First-principles data

- Cu2CoI4 (Fmm2), +2.25% biaxial strain in the (001) plane, other dimensions held: LDA net magnetic moment μ 0.00 μB/atom
- Zr6VSb2 (P-62m): PET-OMat-S (machine-learned potential) lowest zone-center optical phonon frequency (negative if imaginary) 68.75 cm^-1
- ZrMn₄In intermetallic (F-43m), spins up-up-down-down: r2SCAN (remark: doubtful) relative total energy (ferromagnetic start = 0) 27.57 meV per Mn atom
- barium scandium iron oxide (BaSc₂FeO₆) (R-3), +2.25% shear strain between [0001] and [1-100]: PBEsol average nearest-neighbor distance 1.994 Å, minimum distance from O to its nearest neighbors 1.868 Å, largest O–ligand distance in the first coordination shell 2.211 Å
- WMn2Al (P4/mmm), on the lattice of WMn2In: PBEsol net magnetic moment μ 0.20 μB/atom
- Pb4Fe3O8Br (P4/mmm), at 3 GPa: PBEsol net magnetic moment μ 0.70 μB/atom
- ordered Sr₀.₇₅Ca₀.₂₅NiO₂ (Pm): PBEsol net magnetic moment μ 0.34 μB/atom
- cesium lead fluoride (Cs₂PbF₆) (Fm-3m), on the lattice of Cs2SnF6: PBEsol (remark: doubtful) harmonic mean of the directional hole effective masses 5.846 mₑ
- Pd2NiSn4 (R-3m): rMS-RPBEl computed Eg 0.00 eV
- VMnIrAu intermetallic (Pmmm): PBEsol (remark: doubtful) bulk modulus B 217 GPa
- TiSe₂ (titanium diselenide) (R-3m), +2.4% biaxial strain in the (0001) plane: SOGGA computed Eg 0.00 eV [expt.: unstrained TiSe2 (1T, normal state (1x1x1), P-3m1): band gap = 0.08 eV (300 K, ARPES)]
- C4H6N2S3 (P21/c): PET-MAD-S 1.6+D3(BJ) (machine-learned potential) formation energy per atom -0.01 eV/atom
- Al₃Sb₂As (Cmcm): SCAN D(E) averaged from about 0.4 eV below to about 0.4 eV above EF 0.311 states/eV per atom
- Au₅Ni₄ intermetallic (C2/m): BLYP (remark: doubtful) net magnetic moment μ 0.13 μB/atom
- BaAgAl₆ intermetallic (P4/mmm): r2SCAN ρ_calc 3.928 g/cm3, average nearest-neighbor distance 2.761 Å, lattice parameter a 4.537 Å, lattice constant c 8.360 Å, Al-site bond length averaged over the 5 nearest neighbours 2.698 Å
- A15 tantalum: EAM (force field) average volume per atom 18.5 Å3/atom [expt.: Ta (P-421m): volume = 18.41 Å³/atom (diffraction)]
- titanium vanadium nitride (Ti₃V₂N₄) (C2/m): r2SCAN formation energy per atom -1.63 eV/atom
- fcc iron (Fm-3m), -1.5% uniaxial strain along [110]: HSE06 computed Eg 0.00 eV [expt.: unstrained Fe (gamma, Fm-3m): band gap = 0 eV (metallic, no gap)]
- ZnAl2Se4 (R-3m), +3% biaxial strain in the (0001) plane, other dimensions held: r²SCAN-L me* 0.19 mₑ
- strontium platinum gallium silicide (SrPtGa₂Si) (I4mm): PET-MAD-S 1.6 (machine-learned potential) average volume per atom 19.9 Å3/atom
- SnS₂ (tin disulfide) (Fd-3m): PBEsol+D3 computed minimum direct band gap 1.272 eV [expt.: SnS2 (P-3m1): smallest direct gap = 2.88 eV (optical measurement)]
- BaMgAg₂Al intermetallic (C2): PET-OMAD-S (machine-learned potential) average volume per atom 24.2 Å3/atom
- W2VSe4Te2 (P3m1), -3% biaxial strain in the (0001) plane, other dimensions held: rVV10 computed Eg 0.00 eV
- PdLi₈ intermetallic (I4/mmm): HSEsol D(E) averaged from about 0.2 eV below to about 0.2 eV above EF 0.314 states/eV per atom